DFT results

Measurements on SiO2 (amorphous) find an ionisation energy of 9.4 eV. Within r2SCAN meta-GGA, the SiO<sub>2</sub>(110) surface (C222<sub>1</sub>, #20) (thickness t = 4.4 Å) is found to have an ionization potential of 8.8 eV.
the Cs<sub>2</sub>PdF<sub>6</sub>(110) surface (Fm-3m, #225) (thickness t = 12.6 Å) was studied in DFT (PBEsol), where its ionization potential equals 7.1 eV.
Within PBE+D3(BJ), a sheet of Sb2S3 (R-3m) (2 layers) is found to have an ionization potential of 5.6 eV.
A two-dimensional (2D) nanosheet of ordered Mo<sub>0.5</sub>W<sub>0.5</sub>S<sub>2</sub> was studied in DFT (PBE), where its ionization potential equals 5.8 eV.
Within DFT (PBE), the ScZnInO<sub>4</sub>(11-20) surface (R3m, #160) (thickness t = 8.5 Å) is found to have an ionization potential of 5.1 eV.
Within HSE06 hybrid DFT, the Ti<sub>2</sub>CO<sub>2</sub>(100) surface (I-4m2, #119) (thickness t = 9.8 Å) is found to have an ionization potential of 4.7 eV.
Within r2SCAN meta-GGA, the (010) surface of BaSeS (Cc) (7.4 Å film) is found to have an ionization potential of 3.9 eV.
A two-dimensional (2D) nanosheet of MoSSe (Cm, #8) (2 monolayers) was studied in DFT-LDA (remark: doubtful), where its ionization potential equals 5.2 eV.
Within HSE06 hybrid DFT, the neutral V<sub>Se</sub> defect (site 1 of 3) in a sheet of ordered Sb<sub>2</sub>S<sub>0.5</sub>Se<sub>2.5</sub> (calculated in a cell of 20 atoms) is found to have an ionization potential of 4.7 eV.
Within DFT-LDA, a sheet of InS (P63/mmc) (2 layers) is found to have an ionization potential of 6.3 eV.
A sheet of Sb6SSe2Te6 (Cm) (1 layer) was studied in HSE06@PBE (remark: doubtful), where its ionization potential equals 5.0 eV.
Measurements on the (110) surface of TiO2 (P42/mnm) find an ionisation energy of 8 eV ((110) face). Within r2SCANh, the rutile TiO<sub>2</sub>(110) surface (P4<sub>2</sub>/mnm, #136) (thickness t = 6.5 Å) is found to have an ionization potential of 8.4 eV.
Within r2SCAN meta-GGA, the ordered GaP<sub>0.6</sub>As<sub>0.4</sub>(100) surface (I-4m2, #119) (thickness t = 5.9 Å) is found to have an ionization potential of 5.4 eV.
the ordered CsBr<sub>0.5</sub>I<sub>0.5</sub>(110) surface (P4/mmm, #123) (thickness t = 12.4 Å) was studied in DFT (PBEsol), where its ionization potential equals 5.1 eV.
Within vdW-DF-cx, the ordered Cd<sub>0.5</sub>Hg<sub>0.5</sub>S(11-20) surface (P3m1, #156) (thickness t = 6.2 Å) is found to have an ionization potential of 6.0 eV.
the BaAg<sub>2</sub>SnS<sub>4</sub>(010) surface (I222, #23) (thickness t = 10.7 Å) was studied in WC, where its ionization potential equals 5.4 eV.
Within DFT (PBEsol), the YAlO<sub>3</sub>(11-20) surface (R-3c, #167) (thickness t = 5.3 Å) is found to have an ionization potential of 6.3 eV.
Within MS2, the (11-20) surface of AlGaMgO4 (R3m) (6.3 Å film) is found to have an ionization potential of 6.3 eV.
Within HSE06@PBE, the BiYO<sub>3</sub>(11-20) surface (P3m1, #156) (thickness t = 5.6 Å) is found to have an ionization potential of 5.1 eV.
The (010) surface of Sn2Ge3SeTe4 (Cm) (6.3 Å film) was studied in r2SCAN meta-GGA (remark: doubtful: the k-mesh, or the interpolation on it, may be too coarse), where its ionization potential equals 4.7 eV.
Within HSE06+D3(BJ)-ATM, the ordered Ga<sub>0.25</sub>In<sub>0.75</sub>As(11-20) surface (R3m, #160) (thickness t = 10.8 Å) is found to have an ionization potential of 5.3 eV.
Experimentally, SnSe (orthorhombic (GeS-type, Pnma)) has an ionisation energy of 4.92 eV ((100) face, XPS secondary cut-off). The (001) surface of rock-salt SnSe (Fm-3m) (9.1 Å film) was studied in HSE06 hybrid DFT, where its ionization potential equals 4.4 eV.
A two-dimensional (2D) nanosheet of SnPtS<sub>4</sub> (C2/m, #12) (3 monolayers) was studied in DFT-LDA, where its ionization potential equals 6.1 eV.
In experiments on the (110) surface of CdTe (F-43m), the ionisation energy is 5.78 eV ((110) face, photothreshold). Within DFT-LDA, the (110) surface of zinc-blende CdTe (F-43m) (4.7 Å film) is found to have an ionization potential of 5.6 eV.
the HfMoN<sub>2</sub>O<sub>2</sub>(110) surface (C2/m, #12) (thickness t = 11.2 Å) was studied in PBE0@PBE, where its ionization potential equals 7.0 eV.
Li substituting for C in a sheet of C (2.08% Li) was studied in r2SCAN meta-GGA (remark: doubtful), where its ionization potential equals 4.5 eV.
Se on the Cl site in a sheet of AlCl3 (aluminium trichloride) (in-plane strain εxx = εyy = +1%, 16.7% Se) was studied in HSE06@PBE (remark: doubtful), where its ionization potential equals 7.6 eV.
Within HSE06@PBE, a sheet of InGaSe2 (P63mc) (1 layer) (remark: doubtful) is found to have an ionization potential of 6.5 eV.
Within DFT (PBEsol), a two-dimensional (2D) nanosheet of ordered Sn<sub>0.5</sub>Ge<sub>0.5</sub>Se<sub>2</sub> is found to have an ionization potential of 5.7 eV.
Within r2SCAN meta-GGA, the BaSnS<sub>2</sub>(010) surface (P2<sub>1</sub>/c, #14) (thickness t = 6.0 Å) is found to have an ionization potential of 4.1 eV.
A two-dimensional (2D) nanosheet of Sn<sub>2</sub>GeSe<sub>6</sub> (R-3, #148) (layer count 1) was studied in PBE+D3(BJ), where its ionization potential equals 5.8 eV.
In the lab, ZnS (phase not stated) shows an ionisation energy of 7.5 eV. the 4H-ZnS(11-20) surface (P6<sub>3</sub>mc, #186) (thickness t = 9.5 Å) was studied in DFT (PBE), where its ionization potential equals 6.2 eV.